We ran r2SCAN on the PdPt$_{2}$F$_{9}$(101) surface [C2, No. 5] (PtF$_{2}$-terminated, with F beneath, from the bulk band edges) and found that its ionisation energy is 7.48 eV.

We ran r2SCAN+rVV10 on the Ag$_{3}$VSe$_{2}$S$_{2}$(201) surface [Cmm2, No. 35] (terminated by 3 Ag, with Se beneath, from the bulk band edges) and found that its ionisation energy is 5.98 eV.

We ran r2SCAN on the (001) surface of Y2Si2O7 [P21/m] (ending in 2 O over Si, from the bulk band edges) and found that its ionisation energy is 8.43 eV.

When the (11-20) surface of Cs2NaCrF6 [R-3m] (ending in 2 F over Cs2NaCrF2, from the bulk band edges) is calculated with HSE06, the ionisation energy is 7.57 eV.

We ran HSE06 on the brannerite-type copper metavanadate(110) surface [C2/m, No. 12] (O-terminated, with O and V beneath, from the bulk band edges) and found that its ionisation energy is 8.41 eV.

We ran HSE06 on the ordered ZnSe$_{0.2}$S$_{0.8}$(1110) surface [I$\bar{4}$m2, No. 119] (Zn$_{5}$SeS$_{4}$-terminated, with Zn$_{5}$SeS$_{4}$ beneath, from the bulk band edges) and found that its ionisation energy is 6.58 eV.

We ran HSE06 on the AgAlSeS(011) surface [I2$_{1}$2$_{1}$2$_{1}$, No. 24] (Ag-terminated, with Se beneath, from the bulk band edges) and found that its ionisation energy is 6.32 eV.

We ran r2SCAN on the Ba$_{5}$SrO$_{6}$(131) surface [C2/m, No. 12] (Ba$_{5}$SrO$_{6}$-terminated, with Ba$_{5}$SrO$_{6}$ beneath, from the bulk band edges) and found that its ionisation energy is 3.39 eV.

We ran r2SCAN+rVV10 on the Cd$_{3}$TeSe$_{2}$(010) surface [Fdd2, No. 43] (Se-terminated, with Cd$_{2}$Te beneath, from the bulk band edges) and found that its ionisation energy is 5.81 eV.

When InP (F-43m) is measured, the ionisation energy is 5.85 eV. We ran HSE06 on the wurtzite indium(III) phosphide(10$\bar{1}$0) surface (InP-terminated, with InP beneath, from the bulk band edges) and found that its ionisation energy is 5.54 eV.

We ran HSE06 on the BaAg$_{2}$TiS$_{4}$(001) surface [I222, No. 23] (Ag-terminated, with 2 S beneath, from the bulk band edges) and found that its ionisation energy is 5.20 eV.

When the Ba$_{3}$As$_{14}$(010) surface [P2$_{1}$/c, No. 14] (terminated by a half layer of BaAs$_{2}$, with As, As, As, Ba, As, 2 As, 2 As, As, Ba, As, As, As and BaAs$_{2}$ beneath, from the bulk band edges) is calculated with HSE06, the ionisation energy is 4.07 eV.

When the neodymium sesquitelluride(101) surface [Pnma, No. 62] (Te-terminated, with Te and NdTe beneath, from the bulk band edges) is calculated with r2SCAN+rVV10 (remark: 4f levels left out), the ionisation energy is 5.32 eV.

When the (101) surface of CaB2O4 [Pbcn] (ending in half a plane of O over BO, O, BO, 2 Ca, BO, O, BO and 2 O, from the bulk band edges) is calculated with r2SCAN, the ionisation energy is 7.31 eV.

When the (111) surface of Ru2TiSi [Fm-3m] (ending in half a plane of Ti over Ru, from the bulk band edges) is calculated with r2SCAN, the ionisation energy is 3.00 eV.

When the (11-20) surface of CdIn4As4S [R3m] (ending in CdIn4As4S over CdIn4As4S, from the bulk band edges) is calculated with r2SCAN+rVV10, the ionisation energy is 5.06 eV.

When the CsV(SO$_{4}$)$_{2}$(0001) surface [P$\bar{3}$, No. 147] (terminated by a half layer of Cs, with O beneath, from the bulk band edges) is calculated with HSE06, the ionisation energy is 5.12 eV.

When the Sr$_{2}$MgRhO$_{6}$(101) surface [I4/m, No. 87] (terminated by a half layer of Mg, with O beneath, from the bulk band edges) is calculated with r2SCAN, the ionisation energy is 4.49 eV.

We ran r2SCAN+U on the (121) surface of La3VO5(OH)3 [P21/m] (ending in H (out of VO2H) over O (out of O2H), OH (out of O2H), 4 O, VO2 (out of VO2H) and 3 La, from the bulk band edges) and found that its ionisation energy is 3.79 eV.

When the RhSbP(001) surface [P2$_{1}$/c, No. 14] (Sb-terminated, with P beneath, from the bulk band edges) is calculated with r2SCAN, the ionisation energy is 4.92 eV.

We ran r2SCAN+rVV10 on the indium monoselenide(110) surface [Pnnm, No. 58] (Se-terminated, with Se and In beneath, from the bulk band edges) and found that its ionisation energy is 5.61 eV.

We ran r2SCAN on the tetragonal yttrium oxyfluoride(001) surface [P4/nmm, No. 129] (terminated by a half layer of F, with Y beneath, from the bulk band edges) and found that its ionisation energy is 7.20 eV.

Experimentally, TiO2 (I41/amd) has an ionisation energy of 8.07 eV ((101) face, photoelectron spectroscopy). We ran HSE06 on the (101) surface of ramsdellite TiO2 [Pnma] (ending in O over TiO, from the bulk band edges) and found that its ionisation energy is 8.74 eV.

We ran r2SCAN+rVV10 on the Sr$_{2}$MgBiSb(100) surface [Cmc2$_{1}$, No. 36] (Sr$_{2}$MgBiSb-terminated, with Sr$_{2}$MgBiSb beneath, from the bulk band edges) and found that its ionisation energy is 3.99 eV.

We ran HSE06 on the Ba$_{3}$Ir(CN)$_{3}$(10$\bar{1}$0) surface [P6$_{3}$/m, No. 176] (N-terminated, with Ba beneath, from the bulk band edges) and found that its ionisation energy is 2.20 eV.

When the (011) surface of Si2NCl5 [P21/c] (ending in Cl over Cl, Cl, Cl and Si2Cl, from the bulk band edges) is calculated with r2SCAN+rVV10, the ionisation energy is 7.80 eV.

We ran HSE06 on the Sr$_{2}$ZnF$_{6}$(010) surface [Cmce, No. 64] (F-terminated, with Zn beneath, from the bulk band edges) and found that its ionisation energy is 8.31 eV.

When the calcium tungsten oxide(101) surface [I4$_{1}$/amd, No. 141] (Ca-terminated, with 2 O beneath, from the bulk band edges) is calculated with HSE06, the ionisation energy is 7.45 eV.

We ran r2SCAN+U on the CoTi$_{2}$O$_{2}$(PO$_{4}$)$_{2}$(100) surface [P2$_{1}$/c, No. 14] (terminated by a half layer of Co, with O beneath, from the bulk band edges) and found that its ionisation energy is 7.37 eV.

We ran r2SCAN+U on the Sr$_{3}$NiPtO$_{6}$(01$\bar{1}$2) surface [R$\bar{3}$c, No. 167] (O-terminated, with Sr beneath, from the bulk band edges) and found that its ionisation energy is 4.90 eV.

When the (0001) surface of Ba2NCl [R-3m] (ending in half a plane of Cl over Ba, from the bulk band edges) is calculated with r2SCAN+rVV10, the ionisation energy is 4.66 eV.

When the (10-10) surface of LaInIrO6 [P-31c] (ending in In (out of InIrO2) over 2 O, IrO2 (out of InIrO2), 2 O, 2 La, 2 O and InIrO2, from the bulk band edges) is calculated with r2SCAN, the ionisation energy is 5.50 eV.